Simulation summary

Task: estimate the r2SCAN result for kyawthuite (BiSbO4) (C2/c).
Answer: electron density of states mass 1.4 m_e, effective density of conduction states at 300 K 4.1e+19 per cm³, distance to the next conduction band 0.74 eV, hole mass 2.5 m_e, hole density of states mass 4.1 m_e and effective density of valence states at 300 K 2.1e+20 per cm³

Q: What does r2SCAN+U give for barium ytterbium manganese oxide (Ba4YbMn3O12) (R-3m)?
A: The states at the Fermi level is 0.16 per eV per atom.

Task: estimate the HSE06 result for ordered Cs0.8Rb0.2H (R-3m).
Answer: theoretical least direct gap 3.28 eV and theoretical band gap with spin-orbit coupling 3.28 eV

Task: estimate the r2SCAN+rVV10 result for cesium actinium bismuth telluride (Cs3AcBi2Te6) (C2/m).
Answer: nearest neighbours (Bi–Te) 3.17 Å, nearest neighbours (Ac–Te) 3.32 Å and nearest neighbours (Cs–Te) 3.74 Å

Q: What does r2SCAN give for Cu2SnGeAs4 (I-4)?
A: The states at the Fermi level per eV per atom of its element (As 4p) is 0.69.

Task: estimate the r2SCAN shifted to the HSE06 gap result for Pu2ONBr (C2/m).
Answer: refractive index at long wavelengths 2.72, electronic permittivity 7.40, refractive index at 589 nm 3.38, birefringence at long wavelengths 0.381, birefringence at 589 nm 0.744 and onset of direct absorption at 1 per μm 1.97 eV

Task: estimate the r2SCAN result for ordered Zr0.5Ti0.5B2 (P6/mmm).
Answer: interband ε2 (3 eV) 13 and interband ε2 (5 eV) 9.7

Task: estimate the HSE06 result for GeS (germanium(II) sulfide) (R3m).
Answer: theoretical band gap 0.62 eV
Experimentally, GeS (orthorhombic layered, Pnma) has a band gap of 1.69 eV (80 K, optical absorption).

Q: What does r2SCAN+rVV10 give for potassium uranium zirconium sulfide (K2UZrS6) (P21/c)?
A: The theoretical least direct gap is 0.77 eV and the theoretical band gap with spin-orbit coupling is 0.48 eV.

Task: estimate the r2SCAN result for CaNi4Cu (P-6m2).
Answer: states at the Fermi level per eV per atom of its element (Ca 3d) 0.13, states at the Fermi level per eV per atom of its element (Ni 3d) 0.79 and states at the Fermi level per eV per atom of its element (Cu 3d) 0.10

Q: What does r2SCAN+rVV10 give for intermetallic La3Rh3Bi4 (I-43d)?
A: The formation energy is -0.81 eV per atom.

Task: estimate the r2SCAN+U result for titanite-type MnSi2O5.
Answer: mean spins with what they induce (Mn) 5 μB

Task: estimate the r2SCAN result for Ag5Zn2Sn (I4/mmm).
Answer: states at Fermi level with spin-orbit coupling 0.25 per eV per atom

Task: estimate the r2SCAN result for intermetallic SrPd3Ag2 (P6/mmm).
Answer: mean Bader basin volume (Sr) 18.7 Å³, mean Bader basin volume (Pd) 20.6 Å³ and mean Bader basin volume (Ag) 18.6 Å³

Task: estimate the r2SCAN result for intermetallic Gd4PdCd (F-43m).
Answer: log moment slope with log volume 0.09 and hydrostatic bulk modulus 54.5 GPa

Task: estimate the r2SCAN result for Rb3TiOF5 (I4mm).
Answer: electrons per atom (filled shells, Rb 4p) 6.0, band centre from the valence band top (filled shells, Rb 4p) -8.29 eV, electrons per atom (filled shells, Ti 3d) 1.9, band centre from the valence band top (filled shells, Ti 3d) -2.38 eV, electrons per atom (filled shells, O 2p) 4.9 and band centre from the valence band top (filled shells, O 2p) -0.22 eV

Q: What does r2SCAN give for Mg3AuGa3 (C2/m)?
A: The states at Fermi level with spin-orbit coupling is 0.26 per eV per atom.

Task: estimate the r2SCAN result for lanthanum chromium oxide (La2CrO6) (C2/c).
Answer: r2SCAN gap without the coupling 2.26 eV
Measurements on it find a band gap of 2.39 eV (powder, diffuse reflectance absorption edge).

Q: What does r2SCAN+U give for CaMn2ZrO6 (R3)?
A: The elastic constant (C15) is 7.6 GPa.

Task: estimate the r2SCAN result for intermetallic V2Ru5Rh (I4/mmm).
Answer: plasma frequency 6.89 eV, rms Fermi velocity 4.83 ×10⁵ m/s, resistivity times mean free path 5.79 ×10⁻¹⁶ Ω m², lowest plasma frequency 6.88 eV, highest plasma frequency 6.92 eV and resistivity times mean free path along best axis 5.76 ×10⁻¹⁶ Ω m²

Task: estimate the r2SCAN+rVV10 result for yttrium telluride (YTe2) (Immm).
Answer: absorption of a small sphere in water (400 to 700 nm) 13 μm²/μm³ and absorption of a small sphere in water (700 to 1350 nm) 4.5 μm²/μm³

Task: estimate the r2SCAN+rVV10 result for potassium gallium neptunium chloride (K2GaNpCl6) (R3).
Answer: nearest neighbours (Np–Cl) 2.73 Å, nearest neighbours (Ga–Cl) 2.92 Å and nearest neighbours (K–Cl) 3.08 Å

Task: estimate the r2SCAN result for Cu2Au8Ga (C2/m).
Answer: mean Bader basin volume (Cu) 11.1 Å³, mean Bader basin volume (Au) 18.2 Å³ and mean Bader basin volume (Ga) 12.7 Å³

Task: estimate the r2SCAN+rVV10 result for potassium silver zinc bromide (KAgZnBr4) (P21/m).
Answer: mean Bader charge (K) 0.86 e, mean Bader charge (Ag) 0.53 e, mean Bader charge (Zn) 1.01 e and mean Bader charge (Br) -0.60 e